DFT results

Formula & Space group & System & Method & Remark & Result & experiment \\
\hline
FeGe2 & I4/mcm & Al substituting for Fe, 1 in 8 & PBEsol & - & electronic DOS in a window of about ±0.4 eV centered on the Fermi energy 0.537 states/eV per atom; electron spin polarization in an energy window around E_F -9.77 %; net spin magnetization integrated over the cell 5.23 μB; highest spin moment of any atom 1.650 μB & - \\
rhombohedral GeSb₂Se₄ & R3m, rhombohedral & - & r2SCAN+rVV10 & doubtful: the gap is so narrow that the bands may be inverted & hole effective mass (harmonic mean over directions) 0.188 m_0 & - \\
BaLaSb & I4/mmm & neutral H interstitial, 30-atom cell & r2SCAN & - & electronic DOS in a window of about ±0.4 eV centered on the Fermi energy 1.011 states/eV per atom & - \\
TaRuSi & Pnma & - & PBEsol & - & heat of formation -0.70 eV atom⁻¹ & - \\
orthorhombic LaInOSe₂ & Aem2, orthorhombic & (110)-oriented surface, d_slab = 10.6 Å & HSE06 & - & surface energy σ 0.50 J/m² & - \\
triclinic CuCo₂As₂O₈ & P1̄, triclinic & Ge substituting for As, substitution level 1/8 & r2SCAN+rVV10 & - & net spin magnetization integrated over the cell 29 μB; highest spin moment of any atom 2.757 μB & - \\
Au₂Ag₁₂In₅ & - & (100)-oriented film, thickness t ≈ 13 Å (ordered-cell indices), Pd substitution at the outermost In sites & PBEsol & - & electronic DOS in a window of about ±0.2 eV centered on the Fermi energy 0.293 states/eV per atom & - \\
orthorhombic Sr₃SiO & Imma, orthorhombic & Sb substituting for Si, substitution level 1/8 & optB88-vdW & doubtful & net spin magnetization integrated over the cell 0.000 μB; highest spin moment of any atom 0.000 μB & - \\
trigonal Cs₂UI₆ & P3̄m1, trigonal & (101̄0)-oriented surface, d_slab = 7.1 Å & r2SCAN & - & net magnetization 0.22 μB per atom & - \\
triclinic Pb₆SSe₂Te₃ & P1, triclinic & neutral interstitial F, vs. pure elements, 24 atoms/cell & PET-MAD-S 1.6 (machine-learned potential) & - & ΔE_f -2.95 eV & - \\
rhombohedral ScCuO₂ & - & Pt substituting for Sc, substitution level 1/7 & r2SCAN+rVV10 & - & net spin magnetization integrated over the cell 1 μB; highest spin moment of any atom 0.620 μB & - \\
tetragonal TaNb₄ & I4/m, tetragonal & (001)-oriented surface, d_slab = 9.8 Å & r2SCAN & - & surface energy σ 2.48 J/m² & - \\
orthorhombic ScCuSnSe₂Te & Cmcm, orthorhombic & Ga substituting for Sn, substitution level 1/6 & r2SCAN & - & electronic DOS in a window of about ±0.4 eV centered on the Fermi energy 0.168 states/eV per atom & - \\
rhombohedral BaSb₂B₂O₇ & R32, rhombohedral & - & PBEsol & - & total (electronic + ionic) dielectric constant 18.3 & - \\
CaRh3GaGe & P-6m2 & - & HSEsol & - & electronic DOS in a window of about ±0.4 eV centered on the Fermi energy 0.337 states/eV per atom & - \\
tetragonal IrCo₁₄Ni & P4/mmm, tetragonal & neutral Ir-on-Co antisite defect (site 2 of 5), 32-site supercell & r2SCAN & - & electronic DOS in a window of about ±0.4 eV centered on the Fermi energy 0.814 states/eV per atom; electron spin polarization in an energy window around E_F -65.71 %; net spin magnetization integrated over the cell 54.97 μB; highest spin moment of any atom 2.003 μB & - \\
tetragonal Co₂ZrSi₂ & I4/mmm, tetragonal & - & LDA & - & electronic DOS in a window of about ±0.4 eV centered on the Fermi energy 0.594 states/eV per atom & - \\
tetragonal YIrAl₄Si₂ & P4/mmm, tetragonal & Ni substituting for Ir, substitution level 1/4 & MS-PBEl & doubtful: it includes the strain energy of another functional's geometry & ΔE_sub 1.23 eV & - \\
BeZn3S4 & I-42m & (100) surface, 5.2 Å film & vdW-DF2 & - & VBM depth below vacuum 6.51 eV & - \\
CaPd2GeSi & I4mm & - & SG4 & - & electronic DOS in a window of about ±0.4 eV centered on the Fermi energy 0.517 states/eV per atom & - \\
Ta2WV3C6 & C2/m & neutral Ta-on-V antisite (site 2 of 2), 24-atom cell & HSEsol & - & electronic DOS in a window of about ±0.4 eV centered on the Fermi energy 0.309 states/eV per atom & - \\
tetragonal LaTaO₄ & I4₁/a, tetragonal & - & vdW-DF2 & - & mean atomic volume 15.3 Å³ per atom & LaTaO4 (Cmc21): volume = 13.70 Å³/atom (diffraction) \\
trigonal Ga₄NP₂Sb & P3m1, trigonal & (112̄0)-oriented surface, d_slab = 7.6 Å & r2SCAN & - & electron affinity χ 4.04 eV & - \\
monoclinic NbFeS₅ & P2₁/m, monoclinic & freestanding sheet, 2 ML & r2SCAN+rVV10 & doubtful: the cell isn't fully relaxed & energy of cleavage 0.34 J/m² & - \\
monoclinic ThBrCl & P2₁/m, monoclinic & S substituting for Br, substitution level 1/8 & MACE-MPA-0 (machine-learned potential) & doubtful: it includes the strain energy of another functional's geometry & ΔE_sub 0.13 eV & - \\
tetragonal Ta₃Nb₄Rh & P4/mmm, tetragonal & (110)-oriented surface, d_slab = 11.5 Å & r2SCAN & - & WF 4.53 eV & - \\
tetragonal Sc₂MoMn & P4mm, tetragonal & - & r2SCAN & doubtful: the reference from which the result counts may be unsound & heat of formation 0.13 eV atom⁻¹ & - \\
monoclinic PbSi₇C₂ & Cm, monoclinic & - & MS1 & - & electronic DOS in a window of about ±0.4 eV centered on the Fermi energy 0.043 states/eV per atom & - \\
Au2Cu & I4/mmm & Ag substituting for Au, 1 in 18 & r2SCAN & - & lattice parameter a 2.915 Å; lattice constant c 10.97 Å; ⟨d_NN⟩ (dopant site, 12-fold coordination) 2.844 Å; ΔV_atom/V_atom -0.046 % & - \\
hexagonal Zr₆CuAs₂ & P6̄2m, hexagonal & (101̄0)-oriented surface, d_slab = 19.2 Å & r2SCAN & - & WF 3.66 eV & - \\
Zr2TiSnS8 & P2/m & As substituting for S (site 2 of 4), 1 in 16 & LDA & - & calculated gap between the highest occupied and lowest unoccupied levels 0.000 eV & - \\
rhombohedral ScBr₃ & R3̄, rhombohedral & freestanding sheet, 2 ML & LDA & - & VBM depth below vacuum 7.53 eV & - \\